AM05 gives the (11-20) surface of SrNiCu2 (R3m) (6.2 Å film) a density of states within about 0.2 eV of the Fermi level of 0.627 states/eV per atom. DFT-r2SCAN gives the (100) ruthenium dinitride surface (No. 58) (4.1-Å-thick slab) a calculated band gap of 0.00 eV. DFT (LDA) gives a sheet of Zr3S2Se4 a calculated widest gap near the Fermi level of 0.584 eV and a calculated gap between filled and empty levels of 0.584 eV. DFT-PBEsol predicts that the (112̄0) NdTlS₂ surface (No. 166) (4.1-Å-thick slab) has an electron affinity of 4.18 eV. DFT-r2SCAN predicts that the (100) surface of V2RhGa (I4/mmm) (8.2 Å film) has a density of states within about 0.2 eV of the Fermi level of 0.912 states/eV per atom. r2SCAN+rVV10 predicts that a C-on-O substitution (next to 4 Ca) in pyrochlore calcium pyrotantalate (1/28 substitution) (remark: doubtful: it includes the strain energy of another functional's geometry) has a substitution energy of 9.29 eV. DFT-HSE06 predicts that Ga₃Al₂P₂Sb₃ (No. 160) (remark: doubtful: it includes the strain energy of another functional's geometry) has an energy of formation of -0.32 eV/atom. DFT-r2SCAN predicts that the (100) surface of HfTi2C (Cmmm) (9.2 Å film) has a density of states within about 0.2 eV of the Fermi level of 0.976 states/eV per atom. DFT-PBEsol predicts that the (001) surface of Co4AgSe8 (F-43m) (14.9 Å film) has a calculated band gap of 0.00 eV. DFT-r2SCAN gives a neutral Mn-on-Sc antisite in ScMnFeB2 (I-4m2) (25-atom cell, from the pure elements) a defect formation energy of 1.63 eV. DFT-PBEsol gives V2Ru (P-3m1) an elastic constant C13 of 159.8 GPa, an elastic constant C33 of 417.2 GPa, an elastic constant C44 of 124.7 GPa, a Poisson's ratio (Hill average) of 0.294, a longitudinal speed of sound in a polycrystal of 6.930 km/s and a transverse speed of sound in a polycrystal of 3.742 km/s. DFT-PBEsol gives In₃Al₂P₅ (No. 12) a volume of 18.6 Å³/atom. DFT-PBEsol predicts that GaAlSb₂ (No. 115) has a calculated widest gap near the Fermi level of 0.613 eV and a calculated gap between filled and empty levels of 0.613 eV. DFT-PBEsol predicts that a neutral vacant Pd site (next to 8 Pd and 4 Sb) in Pd₅Cu₂Sb (No. 12) (32-site supercell) has a density of states within about 0.4 eV of the Fermi level of 0.417 states/eV per atom. DFT-PBEsol predicts that the (100) Ti₂NbAl₅ surface (No. 139) (7.8-Å-thick slab) has a density of states within about 0.2 eV of the Fermi level of 0.715 states/eV per atom. DFT-r2SCAN predicts that a Si-on-Ga substitution (site 1 of 2) in InGa₂AlAs₄ (No. 25) (1/8 substitution) has a lattice constant a of 4.077 Å, a lattice constant b of 4.117 Å, a lattice constant c of 11.54 Å, a mean distance from the doped site to its 4 nearest neighbours of 2.409 Å and a change in volume per atom of 0.339 %. PET-MAD-S 1.6 (machine-learned potential) predicts that an Ir-on-Rh substitution in LaRhNiAl₂ (No. 67) (1/6 substitution) has a substitution energy of 0.02 eV. DFT-HSE06 predicts that Tl₂NiBr₄ (No. 123) has a lattice constant a of 7.492 Å, a lattice constant c of 4.442 Å, a density of 5.243 g/cm³, a mean distance to the nearest neighbour of 2.665 Å and a mean distance from Ni to its 4 nearest neighbours of 2.343 Å. PBEsol+DMFT predicts that the (100) surface of LaTiGe (P4/nmm) (10.3 Å film) has a largest lasting moment of a d shell in the paramagnet of 0.478 μB, a largest instantaneous moment of a d shell of 1.680 μB and a mass enhancement of the quasiparticles of 1.203. DFT-HSE06 predicts that a Re-on-Si substitution in davemaoite (monocalcium silicate) (No. 221) (1/8 substitution) has a calculated widest gap near the Fermi level of 3.189 eV, a calculated gap between filled and empty levels of 3.189 eV, a net spin moment of the cell of 3 μB and a largest spin moment on one atom of 1.594 μB. DFT-PBEsol gives Cu₄Mg₂SiGeSe₄S₄ (No. 38) a calculated band gap of 0.67 eV. HSE12 gives a neutral vacant Zn site in VPd₂Zn (No. 123) (32-site supercell) a density of states within about 0.4 eV of the Fermi level of 0.413 states/eV per atom. Experimentally, bulk In3GaAs4 (alloy, F-43m) has a band gap of 0.57 eV (13 K, photoluminescence). PBEsol+D3(BJ) predicts that the (112̄0) In₃GaAs₄ surface (No. 156) (10.5-Å-thick slab) has a calculated smallest direct gap of 0.817 eV. WC predicts that the (110) surface of CrCo2Ge (Fm-3m) (8.0 Å film) (remark: doubtful: it includes the strain energy of another functional's geometry) has a surface energy of 2.27 J/m2. DFT-HSE06 gives the (100) PdZn₃ surface (No. 139) (7.4-Å-thick slab) a work function of 4.32 eV. DFT-r2SCAN predicts that Ga₂SeTe₂ (No. 9) has an energy of formation of -0.50 eV/atom. r2SCAN+rVV10 gives the (112̄0) SrRuFeO₆ surface (No. 149) (5.0-Å-thick slab) an electron affinity of 5.20 eV. DFT-r2SCAN predicts that the (100) BaCuAlSi₂ surface (No. 119) (6.5-Å-thick slab) has a work function of 3.65 eV. rMS-RPBEl gives Ba₃ScTi₂O₉ (No. 164) a density of states within about 0.4 eV of the Fermi level of 0.554 states/eV per atom and a largest spin moment on one atom of 0.000 μB. GAM gives the (0001) Mg₄Pt₃ surface (No. 166) (7.1-Å-thick slab) (remark: doubtful) a density of states within about 0.2 eV of the Fermi level of 0.388 states/eV per atom. PBEsol+DMFT gives a Zn-on-Co substitution (site 1 of 6) in CoPd (No. 156) (16.7% Zn substitution) a largest lasting moment of a d shell in the paramagnet of 1.405 μB and a largest instantaneous moment of a d shell of 1.856 μB. DFT-PBEsol gives Fe₅CoPt₄ (No. 47) a bulk modulus of 227 GPa.